Calculated properties

1. VTi3Si2Ge2 (Pm), -2.4% biaxial strain in the (010) plane: r2SCAN calculated band gap 0.00 eV
2. Bi1 Na1 S2 (R-3m, rhombohedral), +1.6% (0001) biaxial strain, out-of-plane dimension fixed: r2SCAN+D3(BJ) calculated band gap 1.70 eV; vs experimental value: Bi1 Na1 S2 (alloy, Fm-3m): band gap = 1.4 eV (nanostructure, optical absorption)
3. delta-GaSe (P6_3mc, hexagonal): r2SCAN calculated band gap 1.32 eV; vs experimental value: GaSe (P63mc): band gap = 3.5 eV (film, 1 layer, 77 K, scanning tunnelling spectroscopy)
4. Li3 S1 Sb1 Te3 (R3m, rhombohedral): GW (G0W0 from PBEsol) calculated band gap 1.28 eV
5. NiAs-type BaO (P63/mmc): GW (G0W0 from PBE) calculated band gap 3.59 eV; vs experimental value: BaO (Fm-3m): band gap = 4.2 eV (single crystal)
6. wurtzite BN: PBE0 calculated band gap 7.33 eV; vs experimental value: BN (phase not stated): band gap = 6.4 eV (300 K, indirect)
7. YGaAl2O6 (R32), R3 order with 75% unlike pairs: PBEsol calculated band gap 3.69 eV
8. Cl6 Ga1 Ti1 (R3, rhombohedral): PBE0 calculated band gap 2.88 eV
9. double perovskite Ba2YBiO6 (Fm-3m): WC calculated band gap 2.27 eV
10. AlH3 (R-3c), -1% uniaxial strain along [0001]: PBEsol calculated band gap 2.10 eV; vs experimental value: unstrained AlH3 (R-3c): optical gap = 3.72 eV (powder, UV-vis diffuse reflectance absorption edge)
11. N2 Ta1 W1 (P3m1, trigonal), -1.6% (0001) biaxial strain: PBE calculated band gap 0.00 eV
12. Hf1 O6 Pb2 Zr1 (R3m, rhombohedral), P = 3 GPa: HSE06@PBE calculated band gap 4.04 eV
13. Al2PAs (P3m1), +0.75% biaxial strain in the (0001) plane: HSE06@PBE calculated band gap 2.08 eV
14. 10H-SiC (P3m1, trigonal), [1-100] axis strained uniaxially by +2.4%: r2SCAN calculated band gap 2.21 eV; vs experimental value: unstrained SiC (hexagonal, P63mc): band gap = 3.26 eV
15. Be1 S4 Zn3 (P3m1, trigonal), +2% (11-20) biaxial strain, out-of-plane dimension fixed: PBE0@PBE calculated band gap 4.26 eV
16. Rb4PtPdF12 (R-3m), at 3 GPa: PBE calculated band gap 1.63 eV